Computed values

Task: estimate the PW91 result for TaSi [Cmmm, no. 65].
Answer: density of states within about 0.2 eV of the Fermi energy 0.414 states/eV per atom and avg. Fermi velocity vF 8.278 10⁵ m/s

Q: What does PBE give for Hf4Co4Si7 [I4/mmm, no. 139]?
A: The theoretical lowest unoccupied minus highest occupied band energy on the Brillouin-zone sampling grid (can exceed the band gap, 0 if smaller than 0.1 eV) is 0.00 eV.

Task: estimate the LDA result for ilmenite-type ZnSiO3 [R-3, no. 148].
Answer: volume per atom 8.8 Å^3/atom
In experiments on ZnSiO3 (C2/c), the volume is 11.05 Å³/atom (diffraction).

Task: estimate the PBE result for ordered LaW0.5Mo0.5N3 [Pmm2, no. 25].
Answer: lattice constant a 3.893 Å, cell length b 7.789 Å, length of lattice vector c 4.586 Å, density 7.662 g/cm^3, mean NN distance 2.019 Å and shortest N–X distance (X in the first shell) 1.772 Å